First-principles data

When Pb2SnTi3O9 (space group P4/mmm) (at 2 GPa) is calculated with PBEsol, the V/N is 12 Å3/atom.
We ran rVV10 on C24H28N2O4 (space group C2/c) (at 2 GPa) and found that its V/N is 8 Å3/atom. In experiments on C24H28N2O4 (C2/c) at ambient pressure, the volume is 9.47 Å³/atom (173 K, diffraction).
We ran PET-MAD-S 1.6 (machine-learned potential) on cubic InCuF4 (space group P-43m) (at 4 gigapascals) and found that its V/N is 16 Å3/atom.
When monoclinic Zn8Ag3 (space group C2/m) is calculated with HISS, the V/N is 15 Å3/atom.
When TaAgCu (space group P4/nmm) (-1% uniaxial strain along [100]) is calculated with PET-OMat-S (machine-learned potential), the V/N is 16 Å3/atom.
When HfNi2Si2 (space group I4/mmm) (+0.75% uniaxial strain along [100]) is calculated with PBEsol, the V/N is 13 Å3/atom.
We ran rev-vdW-DF2 on 4H-tin(IV) sulfide (at 2 gigapascals) and found that its V/N is 22 Å3/atom.
We ran HSE06 on monoclinic niobium diphosphide (NbP2) (space group C2/m) ((010) in-plane biaxial strain of -3%) and found that its V/N is 15 Å3/atom.
When tetragonal GaNiZr4 (space group P4/mcc) (at 6 gigapascals) is calculated with PBEsol, the V/N is 18 Å3/atom.
When monoclinic C16F8I2 (space group P2_1/c) (at 2 gigapascals) is calculated with PET-MAD-S 1.6+D3(BJ) (machine-learned potential), the V/N is 13 Å3/atom. When C16F8I2 (P21/c) at ambient pressure is measured, the volume is 15.33 Å³/atom (123 K, diffraction).
We ran r2SCAN on rhombohedral Zn6CdSe7 (space group R3m) and found that its V/N is 24 Å3/atom.
We ran r2SCAN+D3(BJ) on GaS (space group R-3m) and found that its V/N is 22 Å3/atom. Experiment gives GaS (P63/mmc) a volume of 21.57 Å³/atom (diffraction).
When trigonal Ge2Ga2S5 (space group P-3m1) is calculated with LDA, the V/N is 18 Å3/atom.
We ran MACE-MPA-0 (machine-learned potential) on trigonal ErBaP2O8 (space group P-3m1) and found that its V/N is 17 Å3/atom.
When tetragonal BiZnTi (space group I4/mmm) is calculated with PET-MAD-S 1.6 (machine-learned potential), the V/N is 21 Å3/atom.
We ran PBEsol on MnP-type palladium monogermanide (at 7.5 gigapascals) and found that its V/N is 15 Å3/atom. Measurements on PdGe (Pnma) at ambient pressure find a volume of 15.75 Å³/atom (diffraction).